Q: What does DFT (PBEsol) give for MgCdCu4O6 (space group Pmm2) (remark: doubtful)?
A: The unit cell dimension c is 3.334 angstrom and the mean nearest-neighbor separation is 1.929 angstrom.

Task: estimate the HSE06 hybrid DFT result for Br8 Ca1 Sr3 (space group I4/mmm) (+3% uniaxial strain along [001]).
Answer: lowest zone-center optical phonon frequency (negative if imaginary) -31.17 cm^-1

Task: estimate the r2SCAN meta-GGA result for AlP (space group P42/mnm).
Answer: V/N 21 A^3/atom

Q: What does DFT-LDA give for NaCaLuF6 (space group P3)?
A: The electron effective mass is 0.54 mₑ.

Task: estimate the HSE06 hybrid DFT result for L12 MnZn3 (remark: not the ground state).
Answer: V/N 15 A^3/atom
When it is measured, the volume is 14.38 Å³/atom (diffraction).

Q: What does HSE06 hybrid DFT give for La1 Sc2 Si3 (space group P4/mmm)?
A: The V/N is 20 A^3/atom.

Q: What does r2SCAN meta-GGA give for Ge2AlGa3O8 (space group P1)?
A: The average distance between Al and its 4 nearest neighbours is 1.765 angstrom.

Q: What does AM05 give for NbTaMo4 (space group Cmmm)?
A: The calculated electronic band gap is 0.0 eV.

Task: estimate the HSE06 hybrid DFT result for Sn4 Y1 Zr1 (space group F-43m).
Answer: DOS near EF (about ±0.2 eV) 0.906 states/eV per atom

Q: What does r2SCAN+D4 give for Al2 S1 Se2 (space group I4_1md) (remark: doubtful: it includes the strain energy of another functional's geometry)?
A: The ΔE (vs. Imm2 phase) is 42.74 meV per atom.

Task: estimate the PET-OMat-S (machine-learned potential) result for Ta4 V1 W1 (space group P4/mmm).
Answer: formation enthalpy 0.0 eV per atom

Task: estimate the HSE06 hybrid DFT result for Y3PtGa3Si2 (space group P-62m).
Answer: formation enthalpy -0.9 eV per atom